Calculated properties

Hf2NbCN2 (No. 71)
functional: revPBE
DOS near EF (about ±0.2 eV): 0.311 states/eV per atom

orthorhombic BaTiO3, +1.5% strain applied along the [010] axis
functional: rigid-ion Morse (force field)
remark: doubtful
average volume per atom: 12.9 Å^3/atom
experiment: unstrained BaTiO3 (Amm2): volume = 12.87 Å³/atom (diffraction)

10H-SiC (No. 156), biaxially strained by +3.6% in the (0001) plane
functional: HSE06@PBE
calculated E_gap: 2.67 eV
experiment: unstrained SiC (α (hexagonal), P63mc): band gap = 2.9 eV

YGa2N3 (P21/m)
functional: DFT (LDA)
average volume per atom: 12.4 Å^3/atom

Zr3GeSn2 (Cm)
functional: RPBE
remark: doubtful: it includes the strain energy of another functional's geometry
formation energy: -0.42 eV atom⁻¹

HfNb3Si2C6 (P3m1)
functional: DFT-PBE
DOS near EF (about ±0.4 eV): 0.288 states/eV per atom

ordered Sc0.25Ga0.5Al0.25N (No. 6), +1% strain applied along the [010] axis
functional: revPBE
effective mass of electrons: 0.27 m₀

In2AlAs2Sb (Imm2), +1.2% biaxial strain in the (010) plane
functional: DFT-PBE
E_strained − E_unstrained: 2.637 meV per atom
average in-plane stress (tensile positive): 1.161 GPa

bütschliite K2CaC2O6, biaxially strained by -3% in the (0001) plane
functional: DFT (LDA)
remark: doubtful
direction-averaged hole mass mh (harmonic mean): 1.849 m₀

Cu3Te2 (P4mm), +4.5% biaxial strain in the (001) plane, other dimensions held
functional: DFT-PBEsol
DOS near EF (about ±0.2 eV): 0.464 states/eV per atom
E_strained − E_unstrained: 31.68 meV per atom
average in-plane stress (tensile positive): 5.426 GPa

cristobalite-type BPO4 (No. 82), +1% strain applied along the [100] axis
functional: DFT-PBE
average volume per atom: 11.1 Å^3/atom
experiment: unstrained BPO4 (I-4): volume = 10.38 Å³/atom (diffraction)

Ti2PSn (P63/mmc)
functional: DFT-PBEsol
formation energy: -0.88 eV atom⁻¹